- Bi2Sr2O3S2 (space group C2): HSE06 calculated band gap 2.5 eV
- Re4LaB4 (space group P4_2/n): PBE calculated band gap 0.0 eV
- rhombohedral BiAgSe2: HSE06 calculated band gap 0.7 eV [expt.: BiAgSe2 (P-3m1): band gap 0.6 eV (at an unstated temperature)]
- CsNiBr3 (space group P63/mmc): HSE06 calculated band gap 3.7 eV
- Cs2WSe4 (space group Fd-3m): HSE06 calculated band gap 3.1 eV
- Ca3CN2Te2 (space group C2/m): DD-RSH-CAM with spin-orbit coupling calculated band gap 3.5 eV
- NO2 (space group Im-3): r2SCAN+D4 calculated band gap 3.3 eV
- PtLaGeH (space group I4_1md): PBE calculated band gap 0.0 eV
- scheelite-type ReRbO4: HSE06 calculated band gap 5.8 eV
- CoAs2O6 (space group P-31m): r2SCAN calculated band gap 1.9 eV
- KZnSb2 (space group P4/nmm): r2SCAN+rVV10 calculated band gap 0.0 eV
- Ba2SbBr (space group Fm-3m): HSEsol calculated band gap 1.6 eV
- M-TaYO4: r2SCAN calculated band gap 4.7 eV [expt.: optical gap 5.0 eV (single crystal, absorption edge from Tauc plots of polarized transmittance)]
- anti-Ruddlesden–Popper Ca4As2O: HSE06 calculated band gap 1.9 eV
- NbInPb2O6 (space group R3): DD-r2SCANH with spin-orbit coupling calculated band gap 4.1 eV
- Cd2PtSc (space group Cmcm): r2SCAN calculated band gap 0.0 eV
- BI3 (space group P6_3/m): HSE06 calculated band gap 3.5 eV
- AgBaGe (space group P-6m2): r2SCAN calculated band gap 0.0 eV
- AuNaSe2 (space group P2_1/c): DD-r2SCANH with spin-orbit coupling calculated band gap 1.7 eV
- ZnCuYAs2 (space group P3m1): HSE06 calculated band gap 0.4 eV
- MgNa2Cl4 (space group Pbam): HSE06 calculated band gap 6.4 eV
- Bi2Sr3Si3O12 (space group P-3): HSEsol calculated band gap 4.4 eV
- FeCsO2 (space group Pna2_1): r2SCAN+U+rVV10 calculated band gap 3.7 eV
- BiCsS2 (space group P2_1/c): HSE06 calculated band gap 2.6 eV [expt.: band gap 1.43 eV (β, CsSbS2 type)]
- W2La3Li3O12 (space group P1): HSE06 calculated band gap 4.7 eV
- Hf5Lu2O13 (space group P1): r2SCANh calculated band gap 5.9 eV
- Na2SiO3 (space group C2/m): HSE06 calculated band gap 6.6 eV
- BiAg2TeI3 (space group Pm): r2SCAN+rVV10 calculated band gap 1.6 eV
- Ag2CrF6 (space group C2): r2SCAN+U calculated band gap 0.0 eV
- TlBO3 (space group C2/c): r2SCANh calculated band gap 2.4 eV
- monoclinic double perovskite NbScSr2O6: r2SCAN calculated band gap 3.5 eV
- VLiO2F2 (space group P2_1): r2SCAN+U calculated band gap 2.7 eV